First-principles data

formula & space group & system & method & remark & maximum zone-center phonon frequency (no LO-TO splitting) [cm^-1] & experiment \\
\hline
CdHg3ZnS5 & R3m & at 1 GPa & PET-OMat-S (machine-learned potential) & without LO-TO splitting & 308 & - \\
orthorhombic BaHg2 & Imma, #74 & - & PBEsol & without LO-TO splitting & 101 & - \\
orthorhombic ZrRhPdAu & Pmmm, #47 & +0.8% uniaxial strain along [010] & r2SCAN & without LO-TO splitting & 193 & - \\
trigonal BaMgCu2P2 & P-3m1, #164 & +0.5% biaxial strain in the (11-20) plane & PBEsol & without LO-TO splitting & 280 & - \\
trigonal Zr2S & P-3m1, #164 & - & SevenNet-l3i5 (machine-learned potential) & without LO-TO splitting & 363 & - \\
tetragonal PtPd2Li & P4/mmm, #123 & - & HSE06 & without LO-TO splitting & 355 & - \\
orthorhombic VCrB2 & Amm2, #38 & at 10 GPa & HSE06 & without LO-TO splitting & 836 & - \\
monoclinic RhAlBr6 & C2, #5 & - & rVV10 & without LO-TO splitting & 286 & - \\
orthorhombic ordered SrAuAs0.75P0.25 & Imm2, #44 & -1.5% biaxial strain in the (001) plane, other dimensions held & MACE-MPA-0 (machine-learned potential) & without LO-TO splitting & 272 & - \\
triclinic BaAgI5Br & P1, #1 & - & HSE06 & without LO-TO splitting & 166 & - \\
orthorhombic CaLaPdZn2 & Imm2, #44 & -1.2% biaxial strain in the (100) plane & HSE06 & without LO-TO splitting & 233 & - \\
monoclinic ordered Zr0.5Ti0.5Se2 & P2/m, #10 & -1% uniaxial strain along [010] & HSE06+D3(BJ) & without LO-TO splitting & 313 & - \\
monoclinic Ag2HgGeSSe3 & Cm, #8 & +1% biaxial strain in the (001) plane & r2SCAN & without LO-TO splitting & 353 & - \\
orthorhombic NbRu3RhAl3 & Amm2, #38 & - & MACE-MPA-0 (machine-learned potential) & without LO-TO splitting & 301 & - \\
tetragonal LaPdGe2Si & I4mm, #107 & +1% biaxial strain in the (100) plane & r2SCAN & without LO-TO splitting & 330 & - \\
tetragonal SrCdBiF & P4/nmm, #129 & +1% uniaxial strain along [110] & HSE06 & without LO-TO splitting & 217 & - \\
tetragonal HfRhCuZn & I-4m2, #119 & - & HSE06 & without LO-TO splitting & 199 & - \\
SrCo2Si2 & I4/mmm & on the lattice of SrCo2Ge2 & r2SCAN & without LO-TO splitting & 374 & - \\
MgTiAgIn & P4mm & - & PET-OMat-S (machine-learned potential) & without LO-TO splitting & 217 & - \\
trigonal Cd3SnS2Te2 & P3m1, #156 & at 6 GPa & HSE06 & without LO-TO splitting & 296 & - \\
hexagonal Sc2Se & P63mc, #186 & - & r2SCAN & without LO-TO splitting & 237 & - \\
tetragonal LaZn2Sb & P4/mmm, #123 & - & HSE12s & without LO-TO splitting & 167 & - \\
trigonal Ca2CdP2 & P3m1, #156 & - & r2SCAN & without LO-TO splitting & 316 & - \\
tetragonal La2ZnGa & P4/mmm, #123 & - & PET-OMat-S (machine-learned potential) & without LO-TO splitting & 115 & - \\
tetragonal Sc3Pt2Ga & P4/mmm, #123 & - & MACE-MPA-0 (machine-learned potential) & without LO-TO splitting & 220 & - \\
trigonal In6As5N & P31m, #157 & -0.5% biaxial strain in the (10-10) plane & r2SCAN & without LO-TO splitting & 488 & - \\
monoclinic ordered Cd0.4Hg0.4Zn0.2S & Cm, #8 & - & PET-MAD-S 1.6 (machine-learned potential) & without LO-TO splitting & 310 & - \\
Cu3AsS4 & P-43m & +0.8% biaxial strain in the (001) plane & PET-OMAD-S (machine-learned potential) & without LO-TO splitting & 315 & - \\
Cu3Au-type NiPt3 & - & - & HSE06 & doubtful: the run may have ended in a false, metastable or unconverged electronic or spin state; without LO-TO splitting & 201 & - \\
orthorhombic WAu3 & Pmmm, #47 & on the lattice of WPt3 & r2SCAN & without LO-TO splitting & 202 & - \\
Sr4In6O12Te & I-43m & - & r2SCAN & without LO-TO splitting & 675 & - \\
delafossite PdCoO2 & R-3m & +0.5% uniaxial strain along [0001] & r2SCAN & without LO-TO splitting & 706 & unstrained PdCoO2 (delafossite, R-3m): highest zone-centre phonon = 730 cm⁻¹ (single crystal) \\